Simulation summary

r²SCAN+rVV10 gives monoclinic Br1 I3 Zr2 (Cm, no. 8) a theoretical bandgap energy of 0.30 eV. hybrid DFT (HSE06) predicts that trigonal barium mercury tantalum oxide (Ba3HgTa2O9) (P-3m1, no. 164) has a theoretical bandgap energy of 4.72 eV. HSEsol predicts that NaGeCl3 (P63) has a theoretical bandgap energy of 4.44 eV. hybrid DFT (HSE06) gives cubic Na3Sb (Fm-3m, no. 225) a theoretical bandgap energy of 1.09 eV. As measured, Na3Sb (hexagonal, Na3As type, P63/mmc) has a band gap of 1.1 eV (n-type). DFT (r2SCAN) predicts that monoclinic Li-Mg-Pb compound Li2MgPb5 (C2/m, no. 12) has a theoretical bandgap energy of 0.00 eV. hybrid DFT (HSE06) predicts that rhombohedral cesium bismuth antimonide (Cs3BiSb6) (R3c, no. 161) has a theoretical bandgap energy of 1.67 eV. DFT (PBE) predicts that tetragonal Li-Ba-Bi compound LiBa3Bi2 (I4/mmm, no. 139) has a theoretical bandgap energy of 0.00 eV. hybrid DFT (HSE06) gives NaRhTe2 (R-3m) a theoretical bandgap energy of 0.72 eV. QSGW gives chalcopyrite MgSiP2 (I-42d, no. 122) a theoretical bandgap energy of 2.65 eV. In the lab, it shows a band gap of 2.2 eV. DFT (r2SCAN) predicts that MoP (Pnma) has a theoretical bandgap energy of 0.00 eV. As measured, MoP (P-6m2) has a band gap of 0 eV (a metal, no gap). hybrid DFT (HSE06) predicts that orthorhombic strontium thorium oxide (SrThO3) (Pnma, no. 62) has a theoretical bandgap energy of 5.49 eV. DFT (r2SCAN) predicts that orthorhombic copper cobalt oxide (Cu3Co3O8) (Imm2, no. 44) has a theoretical bandgap energy of 0.00 eV. hybrid DFT (HSE06) gives Cs2PdBi2 (Cmcm) a theoretical bandgap energy of 0.00 eV. hybrid DFT (HSE06) predicts that monoclinic barium fluoride (BaF2) (P21/m, no. 11) has a theoretical bandgap energy of 8.14 eV. Experiment gives BaF2 (fluorite, Fm-3m) a band gap of 10.59 eV (low temperature). hybrid DFT (HSE06) gives rhombohedral S1 Se3 W2 (R3m, no. 160) a theoretical bandgap energy of 1.53 eV. hybrid DFT (HSE06) gives orthorhombic lutetium telluride (Lu2Te3) (Fddd, no. 70) a theoretical bandgap energy of 1.11 eV. DFT (r2SCAN) predicts that hexagonal uranium cobalt boride (UCo4B) (P6/mmm, no. 191) has a theoretical bandgap energy of 0.00 eV. hybrid DFT (HSE06) gives tetragonal CsN3 a theoretical bandgap energy of 5.49 eV. DD-r²SCANH with spin-orbit coupling predicts that tetragonal sodium thallium chloride (NaTl2Cl3) (I4/mmm, no. 139) has a theoretical bandgap energy of 4.36 eV. DFT (r2SCAN) gives Sc2Rh3Ir3B (Fmm2) (no spin) a theoretical bandgap energy of 0.00 eV. hybrid DFT (HSE06) gives trigonal thallium vanadium oxide (Tl4V2O7) (P-3m1, no. 164) a theoretical bandgap energy of 3.13 eV. r²SCAN+rVV10 predicts that hexagonal barium platinum iodide (Ba3PtI4) (P63/m, no. 176) has a theoretical bandgap energy of 0.67 eV. DFT (PBE) gives inverse perovskite Pr3InN (remark: 4f levels left out) a theoretical bandgap energy of 0.00 eV. r²SCAN+rVV10 gives triclinic Cl13 H3 N2 Si2 (P1, no. 1) a theoretical bandgap energy of 2.63 eV.